Calculated properties

Q: What does GFN1-xTB (tight binding) give for zinc-blende BeSe (under 20 GPa pressure) (remark: without LO-TO splitting)?
A: The highest phonon wavenumber at q = 0 (without LO–TO splitting) is 693 cm-1.
Measurements on BeSe (F-43m) find a highest zone-centre phonon of 501 cm⁻¹ (film, Raman scattering).

Task: estimate the GGA-PBEsol result for rock-salt HgS.
Answer: crystal density 9.474 g/cc, average nearest-neighbor distance 2.732 Å, lattice parameter a 5.464 Å and smallest separation between any mercury atom and another atom 2.732 Å
When HgS (cinnabar, P3121) is measured, the density is 8.1 g/cm³.

Task: estimate the GGA-PBE result for zinc-blende SnGe (+1.6% equibiaxial strain in (001)).
Answer: atomic volume 30 A^3/atom

Task: estimate the r²SCAN result for WMoB in P3m1, #156.
Answer: atomic volume 13 A^3/atom

Q: What does GGA-PBEsol give for wurtzite AlN in P63mc (-1.5% uniaxial strain along [11-20])?
A: The arithmetic mean of the Voigt and Reuss shear moduli is 119.7 GPa, the VRH-averaged elastic modulus E is 301.4 GPa, the total energy per atom referenced to zero strain is 2.425 meV atom⁻¹, the longitudinal stress in uniaxial tension (+) or compression (−) is -4.928 GPa and the isotropic Poisson ratio (VRH) is 0.259.
When unstrained AlN (P63mc) is measured, the shear modulus is 126 GPa (ceramic, hot-pressed) and the Poisson's ratio is 0.24 (ceramic). When unstrained AlN (hexagonal, P63mc) is measured, the Young's modulus is 310 GPa.

Task: estimate the GGA-PBEsol result for YNi₂B₂C in I4/mmm, #139 (-2% equibiaxial strain in (001)).
Answer: phonon-limited in-plane resistivity ρab at 300 K 31.66 μΩ·cm, ρc (phonon-limited, 300 K) 32.56 μΩ·cm, electron-phonon interaction constant lambda 0.787 and electron mean free path (EMFP) at 300 K 3.949 nm
As measured, unstrained YNi2B2C (I4/mmm) has a resistivity of 36 μΩ cm (single crystal, 300 K) and a resistivity of 50 μΩ cm (polycrystal, 300 K, four-probe).

Task: estimate the GGA-PBEsol result for AlAs (in the AlP lattice) (remark: without LO-TO splitting).
Answer: highest phonon wavenumber at q = 0 (without LO–TO splitting) 404 cm-1
Measurements on unstrained AlAs (zinc blende, F-43m) find a highest zone-centre phonon of 363 cm⁻¹ (Raman).

Task: estimate the GW (G0W0 from PBE) result for ScInN2 in P-4m2.
Answer: calculated energy gap 2.1 eV

Task: estimate the rev-vdW-DF2 result for LiGa₂Sn in Fm-3m, #225 (remark: without LO-TO splitting).
Answer: highest phonon wavenumber at q = 0 (without LO–TO splitting) 208 cm-1

Task: estimate the GGA-PBEsol result for BaSrAl₈ in Cmmm, #65.
Answer: heat of formation -0.2 eV per atom

Q: What does GGA-PBEsol give for AgCuAl2 in P4/mmm (remark: without LO-TO splitting)?
A: The highest phonon wavenumber at q = 0 (without LO–TO splitting) is 309 cm-1.

Q: What does revPBE give for cubic BAs in F-43m?
A: The electron effective mass is 0.29 mₑ.